Calculated properties

We ran MACE-MPA-0 (machine-learned potential) on MgSnN2 (space group P3m1) (on the lattice of MgGeN2) and found that its shear modulus (VRH average) is 44.78 GPa, its E_Hill is 126.6 GPa, its C11 is 333.8 GPa, its C12 is 239.7 GPa, its C13 is 192.6 GPa and its C33 is 308.6 GPa.
When cubic perovskite strontium titanium trioxide is calculated with DFT-r2SCAN, the shear modulus (VRH average) is 122.3 GPa, the E_Hill is 302.0 GPa, the C11 is 352.8 GPa, the C12 is 107.8 GPa and the C44 is 122.2 GPa. In the lab, SrTiO3 (Pm-3m) shows a shear modulus of 116.8 GPa, a Young's modulus of 267 GPa, a C11 of 311.6 GPa (cubic perovskite, single crystal, 295 K, resonant ultrasound spectroscopy), a C12 of 102.5 GPa (single crystal, 293 K, ultrasonic) and a C44 of 123.6 GPa (single crystal, 293 K, ultrasonic).
We ran DFT-PBEsol on γ-trigermanium tetranitride (space group Fd-3m, No. 227) and found that its shear modulus (VRH average) is 168.2 GPa, its E_Hill is 407.4 GPa, its C11 is 380.1 GPa, its C44 is 225.2 GPa and its Hill-averaged Poisson ratio is 0.211. In the lab, it shows a shear modulus of 141 GPa (γ, spinel, nanoindentation).
We ran MACE-MPA-0 (machine-learned potential) on the lithium silver sulfide LiAgS (space group P4/nmm, No. 129) and found that its shear modulus (VRH average) is 9.31 GPa, its E_Hill is 26.38 GPa, its C11 is 84.05 GPa, its C12 is 34.63 GPa, its C13 is 37.46 GPa and its C33 is 91.74 GPa.
We ran MACE-MPA-0 (machine-learned potential) on PdPtSi2 (space group Pmn21) and found that its shear modulus (VRH average) is 64.80 GPa, its E_Hill is 171.9 GPa, its Hill-averaged Poisson ratio is 0.327, its polycrystalline longitudinal sound velocity is 5.036 km/s, its isotropic aggregate VS is 2.554 km/s and its θD from elastic constants is 346.0 K.
We ran DFT-PBE on ordered Sc₀.₅In₀.₅N (space group P4/mmm, No. 123) and found that its shear modulus (VRH average) is 111.5 GPa, its E_Hill is 276.6 GPa, its C11 is 354.2 GPa, its C12 is 66.81 GPa and its C13 is 120.1 GPa.
When Mg₂Ge (dimagnesium germanide) (space group Fm-3m, No. 225) (on the lattice of Mg2Sn) is calculated with PBE+D3, the shear modulus (VRH average) is 27.45 GPa, the E_Hill is 57.62 GPa, the C11 is 65.49 GPa, the C12 is -0.76 GPa and the C44 is 24.20 GPa. As measured, unstrained Mg2Ge (Fm-3m) has a shear modulus of 46.9 GPa (single crystal, isotropic average of measured single-crystal elastic constants), a C11 of 118 GPa (single crystal, 298 K, adiabatic), a C12 of 23 GPa and a C44 of 47 GPa (single crystal, 298 K, adiabatic).
When the nickel gold indium antimonide Ni₂AuInSb (space group P3m1, No. 156) is calculated with MACE-MPA-0 (machine-learned potential), the shear modulus (VRH average) is 38.73 GPa, the E_Hill is 103.5 GPa, the C11 is 157.4 GPa, the C12 is 95.15 GPa, the C13 is 63.94 GPa and the C33 is 191.1 GPa.
We ran rVV10 on Al₂NP (space group P-6m2, No. 187) and found that its shear modulus (VRH average) is 17.45 GPa, its E_Hill is 47.83 GPa, its C11 is 195.7 GPa, its C12 is 169.7 GPa, its C13 is 22.13 GPa and its C33 is 28.93 GPa.
We ran MACE-MPA-0 (machine-learned potential) on HfMoCN (space group P3m1) and found that its shear modulus (VRH average) is 112.1 GPa, its E_Hill is 292.5 GPa, its C11 is 398.1 GPa, its C12 is 149.8 GPa, its C13 is 158.1 GPa and its C33 is 531.6 GPa.
When NaLiTa2O6 (space group R32) is calculated with MACE-MPA-0 (machine-learned potential), the shear modulus (VRH average) is 85.79 GPa, the E_Hill is 213.8 GPa, the C11 is 264.4 GPa, the C12 is 55.99 GPa, the C13 is 92.31 GPa and the C33 is 256.1 GPa.
We ran PET-MAD-S 1.6 (machine-learned potential) on Zr2SiAs (space group Pmn21) and found that its shear modulus (VRH average) is 49.16 GPa and its E_Hill is 128.7 GPa.
We ran SevenNet-0 (machine-learned potential) on intermetallic TiMo (space group Pm-3m, No. 221) and found that its shear modulus (VRH average) is 35.09 GPa, its E_Hill is 99.25 GPa, its C11 is 250.1 GPa, its C12 is 163.8 GPa, its C44 is 30.55 GPa and its Hill-averaged Poisson ratio is 0.414.
We ran SevenNet-l3i5 (machine-learned potential) on scheelite-type sodium rhenate(VII) and found that its shear modulus (VRH average) is 9.97 GPa, its E_Hill is 26.21 GPa, its C11 is 43.30 GPa, its C12 is 9.05 GPa, its C13 is 17.40 GPa and its C33 is 38.41 GPa.
We ran DFT-PBEsol on B1 indium mononitride (on the lattice of ScN) and found that its shear modulus (VRH average) is 145.0 GPa, its E_Hill is 374.8 GPa, its C11 is 508.8 GPa, its C12 is 196.3 GPa and its C44 is 138.0 GPa.
When intermetallic PtCo (space group C2/m, No. 12) is calculated with MACE-MPA-0 (machine-learned potential), the shear modulus (VRH average) is 85.55 GPa, the E_Hill is 229.0 GPa, the Hill-averaged Poisson ratio is 0.338, the polycrystalline longitudinal sound velocity is 4.731 km/s, the isotropic aggregate VS is 2.338 km/s and the θD from elastic constants is 328.4 K. Experimentally, PtCo (phase not stated) has a Young's modulus of 196.13 GPa (tempered after quenching, partly ordered).